Formula & Space group & Case & Theory & Remark & Maximum zone-center phonon frequency (no LO-TO splitting) [cm-1] & lab value \\
\hline
Ga$_5$As$_3$Se$_3$ & Pmm2 & - & PET-OMAD-S (machine-learned potential) & without LO-TO splitting & 275 & - \\
Co$_3$In$_2$B$_2$ & Cmmm & - & r²SCAN & without LO-TO splitting & 823 & - \\
MgTa3B8 & P6/mmm & - & PET-OMat-S (machine-learned potential) & without LO-TO splitting & 826 & - \\
Na$_2$YbCl$_4$ & I4/mmm & - & GGA-PBEsol & without LO-TO splitting & 271 & - \\
Pb$_2$Hg$_4$Se$_3$S$_3$ & P1 & ε$_{biax}$ = +2% in the (001) plane & r²SCAN & without LO-TO splitting & 264 & - \\
CdO & I4/m & - & r²SCAN & without LO-TO splitting & 555 & CdO (rocksalt, Fm-3m): highest zone-centre phonon 262 cm⁻¹ (infrared measurements) \\
IBr & P2$_1$/c & under an applied pressure of 3 GPa & r²SCAN+D3(BJ) & without LO-TO splitting & 231 & - \\
Li$_2$TiN$_2$ & P$\bar{3}$m1 & uniaxial strain ∥ [1$\bar{1}$00]: -1.2% & LDA+U & without LO-TO splitting & 707 & - \\
S1 Se1 Te1 Zn3 & #8 & - & r²SCAN & without LO-TO splitting & 300 & - \\
TiNi6P4 & P-6m2 & - & SevenNet-l3i5 (machine-learned potential) & without LO-TO splitting & 443 & - \\
half-Heusler LiCaP & F$\bar{4}$3m & - & DFT-LDA & without LO-TO splitting & 302 & - \\
TiSi4C5 & I-4m2 & - & r²SCAN & without LO-TO splitting & 899 & - \\
TiNiSi$_4$ & R$\bar{3}$m & - & DFT-LDA & without LO-TO splitting & 422 & - \\
PbSi$_3$CGe$_3$ & Amm2 & ε$_{biax}$ = +0.75% in the (010) plane & HSE & without LO-TO splitting & 635 & - \\
Cu$_2$CdGeSe$_2$Te$_2$ & Fmm2 & - & r²SCAN & without LO-TO splitting & 241 & - \\
CaMn2As2 & P-3m1 & - & PET-OMat-S (machine-learned potential) & not the ground state; without LO-TO splitting & 274 & - \\
K$_2$Na$_2$TiTe$_4$ & C222 & ε$_{biax}$ = +1% in the (100) plane & GGA-PBEsol & without LO-TO splitting & 285 & - \\
Fr2CdH4 & I4/mmm & +5.4% shear strain between [001] and [110] & HSE & without LO-TO splitting & 1075 & - \\
TeSe$_2$ & C2 & uniaxial strain ∥ [010]: -0.8% & rVV10 & doubtful: it relaxed to a cell whose proportions differ from the given one's by over 8%; without LO-TO splitting & 166 & - \\
FrLiHgS2 & I-4m2 & +2.25% shear strain between [110] and [001] & r²SCAN & without LO-TO splitting & 298 & - \\
KZrAsO5 & C2/c & - & r²SCAN & without LO-TO splitting & 906 & - \\
Tl2CdGeS4 & I-42m & - & DFT-LDA & without LO-TO splitting & 369 & - \\
KLiCu$_2$Br$_4$ & I222 & uniaxial strain ∥ [010]: +1% & HISS & without LO-TO splitting & 308 & - \\
MgVO3 & Cmcm & -0.8% biaxial strain in the (100) plane & HISS & without LO-TO splitting & 1059 & - \\